crystal & space group & case & theory & remark & result & observed \\
\hline
vacancy-ordered double perovskite rubidium hexachloroplatinate(IV) & - & +0.5% biaxial strain in the (001) plane & GGA-PBEsol & - & energy relative to the unstrained cell 0.094 meV/atom; mean in-plane stress, positive in tension 0.110 GPa & - \\
NaGaBi & C2/m & under +2.4% shear between [100] and [010] & GGA-PBEsol & - & theoretical band gap 0.00 eV & - \\
Ru$_6$CoAu & Pm$\bar{3}$ & - & SevenNet-l3i5 (machine-learned potential) & - & volume 14.3 Å³ per atom & - \\
Ba2MnP2O8 & C2/m & +0.8% biaxial strain in the (001) plane & HSE & - & volume 16.7 Å³ per atom & unstrained Ba2MnP2O8 (P21/c): volume = 14.89 Å³/atom (diffraction) \\
Na$_2$LiSbSe$_4$ & I$\bar{4}$ & fixed Na$_2$LiPSe$_4$ cell & DD-r2SCANH & - & onset of strong absorption (10 per μm) 3.393 eV; reflectance at 589 nm 17.90 %; refractive index at 589 nm 2.467; extinction coefficient at 589 nm 0.000; refractive index at 193 nm 2.473; extinction coefficient at 193 nm 1.923 & - \\
BeCdSiO$_4$ & I$\bar{4}$ & - & evGW0@r2SCAN & - & theoretical smallest direct gap 6.326 eV & - \\
NbGeO4 & Cmmm & +1% biaxial strain in the (001) plane & SCAN & - & density of states within about 0.2 eV of the Fermi level 0.235 states/eV per atom & - \\
C$_4$H$_4$TlI$_3$N$_2$ & P$\bar{1}$ & at 4 GPa & r2SCAN+D3(BJ) & - & lattice constant a 6.759 Å; lattice constant b 8.785 Å; lattice constant c 8.960 Å; density 4.819 g/cm³; mean distance to the nearest neighbour 1.566 Å; shortest distance from N to its first shell of neighbours 1.323 Å & - \\
Au & Fm-3m & -2.4% uniaxial strain along [110] & DFT-LDA & - & density of states within about 0.2 eV of the Fermi level 0.281 states/eV per atom; mean Fermi velocity 13.50 10⁵ m/s & - \\
In$_3$Ga$_2$AlP$_6$ & Pm & under +6.75% shear between [010] and [100] & rSCAN & - & hole mass (harmonic mean over directions) 0.253 m_e & - \\
InYSe$_2$ & Cccm & - & r²SCAN & - & volume 26.3 Å³ per atom & - \\
Nb$_3$SnC & Cmcm & - & PET-MAD-S 1.6 (machine-learned potential) & - & bulk modulus 154 GPa & - \\
K$_3$RbMgP$_2$ & R3m & fixed K$_3$RbCdP$_2$ cell & GGA-PBEsol & - & electron effective mass 0.22 electron masses & - \\
YPd2Zn3 & P6/mmm & - & HSE & - & lowest optical phonon at the zone centre (negative if imaginary) 73.12 cm⁻¹ & - \\
RhPd$_4$Zn$_5$ & P4/mmm & - & MACE-MPA-0 (machine-learned potential) & without LO-TO splitting & highest zone-center phonon 185 cm⁻¹ & - \\
Hg3Sn3S2Te4 & P4mm & - & GGA-PBEsol & - & density 7.867 g/cm³; mean distance to the nearest neighbour 2.821 Å; lattice constant a 4.252 Å; lattice constant c 17.89 Å; mean distance from the Hg site to its 6 nearest neighbours 3.000 Å & - \\